Computed values

r²SCAN+rVV10 run on FeNb2S6 (Cc) finished: net spin moment = 0.06 μB per atom
r2SCAN meta-GGA run on Ir3Ni4 (Imm2) finished: volume = 12.3 Å^3/atom
OFR2 run on ZrIrAs (P4/nmm) finished: volume = 19.8 Å^3/atom
TM run on TlSbSe (Cm) (remark: doubtful: it includes the strain energy of another functional's geometry) finished: heat of formation = -0.14 eV per atom
HSE06 hybrid DFT run on Ga4Al2AsSb5 (C2), -1% (001) biaxial strain finished: lattice constant a = 13.43 Å, b lattice parameter = 6.006 Å, length of lattice vector c = 8.620 Å, density ρ = 5.104 g cm⁻³, mean nearest-neighbour (NN) spacing = 2.567 Å, minimum distance from Sb to its nearest neighbors = 2.616 Å
r²SCAN+rVV10 run on Mo3Ir2Cu3 (R32) finished: volume = 13.9 Å^3/atom
MACE-MPA-0 (machine-learned potential) run on Ta4Ni (I4/m) (remark: without LO-TO splitting) finished: highest-frequency Γ mode without LO–TO splitting = 123 cm^-1
r2SCAN meta-GGA run on D022 NbAl3, strained +2.25% in shear between [100] and [001] finished: mean nearest-neighbour (NN) spacing = 2.709 Å, minimum distance from Al to its nearest neighbors = 2.706 Å, longest Al bond length in the first coordination shell = 2.911 Å
r2SCAN meta-GGA run on Hf3ZrSb2As2 (P-3m1), P-3m1 order with 20% unlike pairs finished: electronic DOS in a window of about ±0.4 eV centered on the Fermi energy = 0.272 states/eV per atom, energy relative to the ordered P3m1 structure = 0.031 meV per atom
CAM-B3LYP run on MgSn2Se3 (C2/m), C2/m order (remark: doubtful: it includes the strain energy of another functional's geometry) finished: energy relative to the ordered Immm structure = -3.888 meV per atom
SevenNet-0 (machine-learned potential) run on Li14MnCuO9 (P3), +3% (0001) biaxial strain, out-of-plane dimension fixed finished: E_strain = 7.664 meV per atom, avg. in-plane stress (+ = tension) = 4.097 GPa
r2SCAN meta-GGA run on Y3PdNiCuGa3 (P-6) finished: density ρ = 6.981 g cm⁻³, mean nearest-neighbour (NN) spacing = 2.696 Å, lattice constant a = 6.986 Å, length of lattice vector c = 3.965 Å, mean Ga-site bond distance (CN = 12) = 2.943 Å
vdW-DF2 run on P2Te3 (C2/m) finished: bulk modulus = 26 GPa
HSE06 hybrid DFT run on Sn3ZrSSe7 (Cm) finished: calculated min. direct gap = 1.044 eV
DFT (PBEsol) run on Nb2WSiGe5 (C2) finished: volume = 15.3 Å^3/atom
EAM (force field) run on Ni2Cu (P-3m1), -1.5% (0001) biaxial strain finished: E_strain = 6.017 meV per atom, avg. in-plane stress (+ = tension) = -5.963 GPa
HSE06+D3(BJ) run on MnPtO4 (C2/m) finished: calculated bandgap energy = 2.20 eV
evGW0@r²SCAN run on C7H7NO3S (P-1), under an applied pressure of 6 GPa finished: calculated bandgap energy = 4.00 eV
DFT (PBEsol) run on greenockite (CdS) finished: electron effective mass m* = 0.12 mₑ; vs expt.: electron mass 0.2 m_e (300 K)
rev-vdW-DF2 run on HF (Fm-3m), under an applied pressure of 1.5 GPa finished: median optical excitation energy = 7.222 eV
HSE06+D3 run on fcc Ar (Fm-3m), at 8 GPa (remark: doubtful) finished: directionally averaged hole effective mass (harmonic mean) = 1.343 mₑ
r2SCAN meta-GGA run on MnPt2Al (Cmmm), +2% (010) biaxial strain (remark: not the ground state) finished: avg. in-plane stress (+ = tension) = 3.341 GPa
HSE06 hybrid DFT run on Al4NP2Sb (P1) finished: electronic DOS in a window of about ±0.4 eV centered on the Fermi energy = 0.089 states/eV per atom
DFT (PBEsol) run on Na4HgP2 (R-3m), uniaxial strain ε = +1.5% along [0001] finished: lattice constant a = 4.957 Å, length of lattice vector c = 25.77 Å, density ρ = 3.219 g cm⁻³, mean nearest-neighbour (NN) spacing = 2.702 Å, minimum distance from Hg to its nearest neighbors = 2.395 Å, longest Hg bond length in the first coordination shell = 2.395 Å; vs expt.: unstrained Na4HgP2 (R-3m): a = 5.008 Å (single crystal, single-crystal X-ray diffraction)
r²SCAN+D3(BJ)+SOC run on ScSiTe3 (P-31m) finished: volume = 30.5 Å^3/atom
r²SCAN+SOC run on Nb4W2Si3Ge (Immm) finished: calculated bandgap energy = 0.00 eV
SevenNet-l3i5 (machine-learned potential) run on Na4K2I5Cl (C2/m) finished: heat of formation = -1.49 eV per atom
PBEsol+DMFT run on SrCuF6 (R-3m) finished: largest long-lived d-shell local moment in the paramagnetic state = 0.859 μB, largest unscreened (instantaneous) d-shell local moment = 1.343 μB, quasiparticle mass enhancement factor m*/mb = 2.337
DFT-LDA run on AuAl2S3I (Cm) finished: heat of formation = -0.85 eV per atom
r2SCAN meta-GGA run on Ba2BiTaO6 (R-3) finished: energy difference ΔE with respect to the Pmm2 phase = -132.6 meV per atom
r²SCAN+D3(BJ)-ATM run on C14H10N2 (P21/c) finished: heat of formation = -0.05 eV per atom
DFT (PBEsol) run on LiCa2AgCl6 (R3), +2% (0001) biaxial strain (remark: doubtful) finished: directionally averaged hole effective mass (harmonic mean) = 3.278 mₑ